Calculated properties

Crystal	Symmetry	Case	Method	Remark	Result	expt.
Br2ICl	#12	-1.5% biaxial strain in the (001) plane	r²SCAN+D3(BJ)	-	calculated energy gap 1.2 eV	-
Eu3Mg2Cu2P4	#164	-	PBEsol	-	heat of formation -1.0 eV per atom	-
LaAlSe2	Pmn21	-	TASK	-	directional harmonic mean hole mass ⟨1/m_h*⟩⁻¹ 0.421 m0	-
Sr3AlPO3	#194	-	SevenNet-0 (machine-learned potential)	-	V/N 22 Å³/atom	-
BaCa2ZnO4	#65	-	r²SCAN+D4	-	electron effective mass m* 0.68 m0	-
LiBaSb	P63/mmc	-	PET-MAD-S 1.6 (machine-learned potential)	-	heat of formation -1.2 eV per atom	-
CdSe	#136	-	SevenNet-0 (machine-learned potential)	-	V/N 31 Å³/atom	CdSe (P63mc): volume 28.05 Å³/atom (diffraction)
Ta6O	C2/m	-	MACE-MPA-0 (machine-learned potential)	without LO-TO splitting	highest-frequency Γ mode without LO–TO splitting 534 cm^-1	-
SnGe	#187	-	HSE06	-	DOS within ~0.4 eV of E_F 0.029 states/eV per atom	-
HfZrTa4	#216	-	HSE06	-	V/N 20 Å³/atom	-
GaAl3AsSb3	#38	at 2 GPa	PBEsol	without LO-TO splitting	highest-frequency Γ mode without LO–TO splitting 356 cm^-1	-
AgAu	#51	-	r2SCAN	-	ρ_calc 14.53 g/cm3; mean nearest-neighbour distance 2.852 Å; average distance from Au to its 12 nearest neighbors 2.911 Å; average distance from Ag to its 12 nearest neighbors 2.909 Å	-
Mg3ZnO4	#123	-4.5% uniaxial strain along [100]	r²SCAN+D4	-	calculated energy gap 3.3 eV	-
Ga7NAs6	#160	-	PET-OMat-S (machine-learned potential)	without LO-TO splitting	highest-frequency Γ mode without LO–TO splitting 550 cm^-1	-
InAl3Bi4	#156	-	r2SCAN	-	frequency of the lowest Γ-point optical mode (negative values denote imaginary frequencies) 24.04 cm^-1	-
Li2AgBiS4	#121	-	r2SCAN	-	ρ_calc 4.129 g/cm3; mean nearest-neighbour distance 2.444 Å; unit-cell parameter a 5.797 Å; c-axis length 10.98 Å; ⟨d_NN⟩ (Bi site, 4-fold coordination) 2.483 Å	-
Li2Mg	#63	-	PBEsol	without LO-TO splitting	highest-frequency Γ mode without LO–TO splitting 325 cm^-1	-
SrSeO4	#88	-	HSE06+BSE	-	ground-state direct-exciton binding energy 1.748 eV; n(589 nm) with excitonic effects 1.812	-
Cu4Sn	#87	+1.6% biaxial strain in the (001) plane	LDA	-	calculated energy gap 0.0 eV	-
Lu3C2	#164	-	HSE06	-	compression modulus 62 GPa	-
In3PSb2	#156	-	PET-OMat-S (machine-learned potential)	-	V/N 33 Å³/atom	-
Ta2Nb3VC6	#156	-	v2-sregTM	-	DOS within ~0.4 eV of E_F 0.387 states/eV per atom	-
CaPdO3	#63	-	PET-OMAD-S (machine-learned potential)	-	V/N 11 Å³/atom	-
MgSr2Zn	#123	-	vdW-DF2	without LO-TO splitting	highest-frequency Γ mode without LO–TO splitting 152 cm^-1	-